Experimentally, unstrained SbIn (zincblende, F-43m) has a highest zone-centre phonon of 179.6 cm⁻¹ (300 K, polarized micro-Raman).
Q: What does GGA-PBE give for SbIn in Pm-3m (on the lattice of RhIn) (remark: without LO-TO splitting)?
A: The highest phonon wavenumber at q = 0 (without LO–TO splitting) is 223 1/cm.

Q: What does GGA-PBEsol give for cubic WMoSi in F-43m, no. 216 (on the lattice of WRuSi) (remark: without LO-TO splitting)?
A: The highest phonon wavenumber at q = 0 (without LO–TO splitting) is 317 1/cm.